[HSE06@PBE] chalcopyrite AGSe: calculated VBM–CBM gap = 1.22 eV; vs observed: band gap = 1.8 eV
[HSE06@PBE] magnesium zirconate (MgZrO3) (Cm), under biaxial strain of -1.2% in the (001) plane: calculated VBM–CBM gap = 4.88 eV
[HSE06] ordered Zr0.5Ti0.5S2 (P-3m1) (remark: doubtful: the step to a band edge, which was taken from another method's bands, may not hold here): calculated VBM–CBM gap = 0.77 eV
[HSE06] SnO2 (Pbca): calculated VBM–CBM gap = 2.94 eV; vs observed: SnO2 (tetragonal): band gap = 3.6 eV (bulk value)
[rev-vdW-DF2] PtPdSe2S2 (P21), +3% axial strain along [100] at fixed cross-section (remark: doubtful: the gap is so narrow that the bands may be crossed or inverted): calculated VBM–CBM gap = 0.06 eV
[PBEsol] PbTiO2S (Pmm2): calculated VBM–CBM gap = 0.52 eV
[RPBE] La3Ga2Al2Cl (Cm), uniaxial [010] strain of +1.6%: calculated VBM–CBM gap = 0.00 eV
[GW (G0W0@PBE)] tausonite (STO), under biaxial strain of +4.5% in the (001) plane: calculated VBM–CBM gap = 3.00 eV; vs observed: unstrained SrTiO3 (perovskite, Pm-3m): band gap = 3.3 eV
[HSE06@PBE] Sn2Ge3SiN8 (Cm), +0.5% biaxial strain in the (001) plane: calculated VBM–CBM gap = 2.28 eV
[LDA] Ga3B2N5 (I-4m2), +3% shear, axes [001] and [110]: calculated VBM–CBM gap = 2.95 eV
[r²SCAN] In2Ga3N5 (R-3m): calculated VBM–CBM gap = 0.94 eV; vs observed: In2Ga3N5 (alloy, P63mc): band gap = 2.05 eV (film, optical transmission)
[PBE] Li2MnSiO4 (Fmm2), +1% biaxial strain in the (100) plane, other dimensions held: calculated VBM–CBM gap = 2.04 eV
[r²SCAN] ZnSiPSb (R3m): calculated VBM–CBM gap = 0.00 eV
[B3PW91] wurtzite lithium bromide, uniaxial [1-100] strain of -3%: calculated VBM–CBM gap = 6.62 eV; vs observed: unstrained LiBr (NaCl structure, Fm-3m): band gap = 7.95 eV
[PBE0@PBE] hexagonal rubidium antimonide: calculated VBM–CBM gap = 1.27 eV; vs observed: Rb3Sb (cubic): band gap = 1.0 eV (p-type photocathode)
[WC] CuPt-ordered In0.5Ga0.5P (R3m): calculated VBM–CBM gap = 0.66 eV; vs observed: band gap = 1.85 eV (CuPt-ordered, 298 K, ordered alloy, smallest gap observed)
[r2SCAN+rVV10] Na2Cd3Te4 (P-43m): calculated VBM–CBM gap = 1.37 eV
[B3PW91] InAlPAs (R3m): calculated VBM–CBM gap = 2.36 eV
[HSE06] TlBiO3 (Pbcm), on the lattice of TlVO3: calculated VBM–CBM gap = 1.70 eV
[PBE0] ordered Ge0.625Si0.375 (P3m1), at a pressure of 0.5 GPa: calculated VBM–CBM gap = 1.55 eV
[HSE06] Cd2PI (P3m1), uniaxial [11-20] strain of +1%: calculated VBM–CBM gap = 0.72 eV
[PBE] AuCu3-type ScIn3, -3.6% axial strain along [111] at fixed cross-section: calculated VBM–CBM gap = 0.00 eV
[HSE06@PBE] ordered CdS0.5Te0.5 (P-4m2), under biaxial strain of +0.5% in the (110) plane: calculated VBM–CBM gap = 1.11 eV
[PBE] SZO (SrZrO3) (P4mm): calculated VBM–CBM gap = 3.29 eV